Calculated properties

When unstrained NiSi2 (Fm-3m) is measured, the volume is 13.17 Å³/atom (diffraction). fluorite-type nickel disilicide (+2% uniaxial strain along [110]) was studied in r2SCAN, where its volume equals 13.1 Å³/atom.
Al2AsBi (space group C222) was studied in revTPSS, where its volume equals 27.1 Å³/atom.
Within r2SCAN, TiMoSi (space group #129) (remark: without LO-TO splitting) is found to have a highest zone-center phonon of 396 cm-1.
Within BEEF-vdW, MoCu₃Al₂ (space group #123) is found to have an elastic constant C33 of 160.1 GPa, an elastic constant C44 of 122.7 GPa, a Poisson's ratio (Hill average) of 0.286, a longitudinal speed of sound in a polycrystal of 5.819 km/s, a transverse speed of sound in a polycrystal of 3.188 km/s and an elastic Debye temperature of 444.1 K.
Within PBEsol, LaAu₄Sb (space group #216) is found to have a volume of 21.0 Å³/atom.
TiTaNbRu₃ (space group #99) was studied in MACE-MPA-0 (machine-learned potential), where its formation energy equals -0.44 eV/atom.
Al₃PBiSb (space group #156) was studied in PBEsol, where its volume equals 26.9 Å³/atom.
ordered BaZnSi₀.₅Ge₀.₅ (space group #187) was studied in r²SCAN+SOC, where its volume equals 27.3 Å³/atom.
CaMg3Se4 (space group Cm) was studied in r2SCAN, where its lowest optical phonon at the zone centre (negative if imaginary) equals 43.93 cm⁻¹, its mean electronic relative permittivity equals 4.140 and its long-wavelength refractive index (mean over directions) equals 2.035.
Pd₃Si₂ (space group #166) was studied in PBEsol, where its volume equals 14.1 Å³/atom.
Ta₂Os (space group #164) was studied in SevenNet-l3i5 (machine-learned potential), where its volume equals 16.9 Å³/atom.
LaCoNiP₂ (space group #119) (+2% biaxial strain in the (001) plane, other dimensions held) was studied in LDA, where its magnetic moment equals 0.12 μB/atom.
ordered BeZnS₁.₂₅Se₀.₇₅ (space group #160) was studied in HISS, where its computed band gap equals 3.64 eV.
ordered Ga₀.₂₅Al₀.₆₂₅In₀.₁₂₅N (space group #6) was studied in r2SCAN, where its static dielectric constant equals 9.1.
Measurements on ScCo3B2 (P6/mmm) find a volume of 10.23 Å³/atom (diffraction). ScCo3B2 (space group P6/mmm) was studied in PBEsol, where its volume equals 9.9 Å³/atom.
Within HSE06, AsPO₄ (space group #63) is found to have a computed smallest direct gap of 5.663 eV and a hole mass (harmonic mean over directions) of 0.708 m_e.